We ran PET-OMat-S (machine-learned potential) on Ag3 Cd2 Cu1 Si2 Te8 (space group C2) and found that its polycrystalline transverse sound velocity is 1.663 km s⁻¹ and its θ_D from elastic constants is 176.0 K.
We ran HSE06 on hexagonal gadolinium indate (remark: doubtful: it includes the strain energy of another functional's geometry) and found that its formation energy is -2.65 eV/atom.
When the (010) surface of LaCoC (space group P21/c) (9.4 Å film) is calculated with HSE06, the WF is 2.54 eV.
When a free-standing 2D crystal of zinc telluride (ZnTe) (space group R-3m) (1 layer) is calculated with HSE06+D3, the theoretical min. direct gap is 1.881 eV and the orientationally averaged effective hole mass (harmonic average) is 0.245 m0. When bulk ZnTe (F-43m) is measured, the band gap is 2.26 eV (bulk).
We ran r2SCAN on a (101) slab of Al4 Nb1 Ru5 (space group P4/mmm) (8.9 Å film) and found that its average nearest-neighbour interatomic distance is 2.512 Å, its slab thickness between the outermost nuclei is 7.810 Å and its shortest interatomic contact is 2.439 Å.
We ran B1WC on a neutral O monovacancy in Al1 As1 Ca1 O1 (space group P63mc) (32-atom cell) and found that its theoretical largest gap near E_F is 2.417 eV and its theoretical highest occupied to lowest unoccupied eigenvalue gap is 2.417 eV.
We ran HSE06 on a (11-20) slab of At1 Co1 O6 Ra1 (space group P312) (10.4 Å film) and found that its theoretical min. direct gap is 2.081 eV.
We ran PBEsol on a (110) slab of Ni4 Pd1 (space group I4/m) (12.0 Å film) and found that its density of states within about 0.2 eV of the Fermi energy is 1.679 states/eV per atom, its degree of spin polarisation around E_F is -79.20 % and its maximum spin magnetic moment on a single atom is 0.833 Bohr magnetons.
When the (110) surface of Ti3Ir (space group Fm-3m) (4.4 Å film) is calculated with PBEsol, the surface formation energy is 2.16 J/m2.
We ran BLYP+U on the (010) surface of CrAs2 (space group Cmc21) (17.0 Å film) and found that its WF is 4.88 eV.
When Co5 Cr1 (space group Cm) is calculated with vdW-DF2 (remark: doubtful), the total magnetic moment per atom is 0.66 μB per atom.
We ran PBEsol on an Al-on-Ge substitution (next to 3 Si and 1 Sn) in Ge3 Si3 Sn2 (space group P3m1) (under -1.5% of biaxial strain in the (0001) plane (on the ordered crystal's own axes), 8.33% Al) and found that its a is 4.033 Å, its cell parameter along the c axis is 13.61 Å, its mean dopant-site bond length (CN = 4) is 2.485 Å and its relative change in volume per atom is 0.471 %.
We ran r2SCAN on O substituting for C in Ta3CN2 (space group P-6m2) (1 in 8) and found that its a is 2.965 Å, its cell parameter along the c axis is 17.29 Å, its mean dopant-site bond length (CN = 6) is 2.275 Å and its relative change in volume per atom is -0.248 %.
We ran PBEsol on a (010) slab of Al1 Sb1 Te3 (space group P21/m) (8.1 Å film) and found that its conduction band minimum below the vacuum level is 4.20 eV.
We ran PBEsol on Co1 Fe4 Mn3 (space group Pmm2) (remark: doubtful) and found that its volume is 10.0 Å^3/atom.
We ran HISS on a (110) slab of Ga3 Rh2 Ru1 (space group P4/mmm) (8.5 Å film) and found that its density of states within about 0.2 eV of the Fermi energy is 0.280 states/eV per atom.
We ran PET-MAD-S 1.6 (machine-learned potential) on a neutral Pd monovacancy (site 4 of 4) in Au1 Pd9 Ta2 (space group P4/mmm) (24-atom cell, from the pure elements) and found that its ΔE_f is 2.09 eV.
When Pt5 Se9 Te1 (space group Cm) is calculated with HSE06+D3(BJ), the theoretical E_gap is 0.00 eV.
When In3 Sc12 Sn1 (space group P4/mmm) is calculated with r2SCAN, the a is 4.523 Å and the cell parameter along the c axis is 18.08 Å.
We ran r2SCAN on a (100) slab of Mn1 Se4 Si1 Tl2 (space group I-42m) (7.9 Å film) (remark: not the ground state) and found that its maximum spin magnetic moment on a single atom is 4.449 Bohr magnetons.
When a Sn-on-Si substitution (site 2 of 2) in C4 Si2 Ti1 W1 (space group P3m1) (25% Sn) is calculated with PBEsol+DMFT, the maximum long-time d-shell magnetic moment in the paramagnetic phase is 0.087 Bohr magnetons and the largest instantaneous d-shell magnetic moment is 1.464 Bohr magnetons.
When a Br-on-O substitution (site 1 of 2) in scandium orthoaluminate perovskite (space group Pnma) (1 in 24) is calculated with r2SCAN+D3(BJ)-ATM (remark: doubtful: the cell, or its vacuum, may be too small for this result), the maximum spin magnetic moment on a single atom is 0.321 Bohr magnetons.
When Ba1 Gd1 O2 (space group R-3m) is calculated with r2SCAN, the total magnetic moment per atom is 1.75 μB per atom.
When a Bi-on-Se substitution in 2H β-gallium(II) selenide (1 in 16) is calculated with HSE06+D3(BJ) (remark: doubtful), the theoretical largest gap near E_F is 1.530 eV, the total spin moment per cell is 0.000 Bohr magnetons and the maximum spin magnetic moment on a single atom is 0.000 Bohr magnetons. In the lab, undoped GaSe (P63/mmc) shows a band gap of 2.0 eV.
When the (11-20) surface of Co2Ag2Cu (space group R3m) (8.0 Å film) is calculated with PBEsol, the density of states within about 0.2 eV of the Fermi energy is 0.977 states/eV per atom and the maximum spin magnetic moment on a single atom is 1.837 Bohr magnetons.
We ran r2SCAN on Zr2Ti2VC5 (space group R-3m) and found that its a is 3.157 Å and its cell parameter along the c axis is 38.39 Å.
When a neutral Sc monovacancy (site 2 of 4) in Al2 In1 N7 Sc4 (space group Cm) (42-atom cell) is calculated with r2SCAN, the mean outward NN displacement Δr around the defect is 0.138 Å and the maximum host-atom displacement is 0.217 Å.
We ran r2SCAN+SOC on C1 F2 Lu1 Sc1 (space group C2/m) (remark: doubtful: it includes the strain energy of another functional's geometry) and found that its formation energy is -2.71 eV/atom.
We ran DD-r2SCANH on an In-on-Al substitution in Al1 Ba3 N3 (space group P63/m) (1 in 6) and found that its theoretical largest gap near E_F is 1.381 eV and its theoretical highest occupied to lowest unoccupied eigenvalue gap is 1.381 eV.
We ran PBEsol on Al7 Cu2 Ni1 Pt2 (space group Cm) and found that its density of states within about 0.4 eV of the Fermi energy is 0.417 states/eV per atom, its shear modulus (VRH average) is 29.57 GPa, its aggregate Young's modulus Y (VRH) is 82.13 GPa and its isotropic Poisson ratio (VRH) is 0.389.
We ran PBEsol+DMFT on a (110) slab of manganese aluminum (MnAl) (space group Pm-3m) (10.3 Å film) and found that its maximum long-time d-shell magnetic moment in the paramagnetic phase is 3.454 Bohr magnetons and its largest instantaneous d-shell magnetic moment is 3.600 Bohr magnetons.
We ran r2SCAN on a vanadium-on-Pt substitution in Pt1 Ti3 (space group Pm-3n) (1 in 8) and found that its density of states within about 0.4 eV of the Fermi energy is 1.240 states/eV per atom.